First-principles data

formula, symmetry, theory, mean density of states in a window of roughly ±0.4 eV centred on EF [states/eV per atom], spin polarization ratio near the Fermi energy [%], maximum site-projected spin moment [Bohr magnetons], experiment
LaMn7O12, Im-3, N12, 0.603, -39.75, 3.641, "LaMn7O12 (C2/m): ordered moment 3.86 μB (for Mn, the largest, on the A-site manganese, at 1.5 K, by neutron diffraction, on a powder)"